DFT results

Ag$_8$SiS$_6$ (space group Pna2$_1$, no. 33) | RPBE (remark: it relaxed far from the starting structure) | formation enthalpy -0.2 eV/atom
L21 Ru$_2$MnSi | rev-vdW-DF2 | formation enthalpy -0.4 eV/atom
Mg10Si3O14(OH)4 (space group Pnn2) | revPBE | formation enthalpy -2.3 eV/atom [measured: Mg10Si3O14(OH)4 (superhydrous B, Pnnm): formation enthalpy -9328 kJ/mol (298 K, drop-solution calorimetry)]
hexagonal Mn$_5$Si$_3$ (space group P6$_3$/mcm, no. 193) | MACE-MPA-0 (a learned potential that was trained on PBE), at its own relaxed structure and not DFT's | formation enthalpy -0.4 eV/atom [measured: formation enthalpy -200.9 kJ/mol (298 K)]
tetragonal TlSe (space group I4/mcm, no. 140) | r2SCAN, corrected for spin-orbit coupling | formation enthalpy -0.3 eV/atom [measured: formation enthalpy -61 kJ/mol (α, 298.15 K, electrochemical cell)]
Sc$_5$Ge$_3$ (space group P6$_3$/mcm, no. 193) | HSE06+D3 | formation enthalpy -1.0 eV/atom
Heusler Co2TiAl (space group Fm-3m) | r2SCAN+D3 | formation enthalpy -0.6 eV/atom [measured: formation enthalpy -220 kJ/mol (powder, 298 K, high-temperature direct synthesis calorimetry)]
LaOs$_2$ (space group P6$_3$/mmc, no. 194) | r2SCAN+D3 | formation enthalpy -0.1 eV/atom
NaCl-type RbH | DFT (LDA) | formation enthalpy -0.3 eV/atom [measured: formation enthalpy -54.4 kJ/mol (298 K)]
rutile OsO$_2$ | DFT-PBE | formation enthalpy -0.9 eV/atom [measured: formation enthalpy -1.019 eV/atom (tetragonal, 298 K)]
KEuGeS$_4$ (space group P2$_1$, no. 4) | r2SCANh | formation enthalpy -1.3 eV/atom
modified-fluorite RuO$_2$ | vdW-DF3-opt2 | formation enthalpy -1.2 eV/atom [measured: RuO2 (tetragonal, P42/mnm): formation enthalpy -305 kJ/mol (298 K)]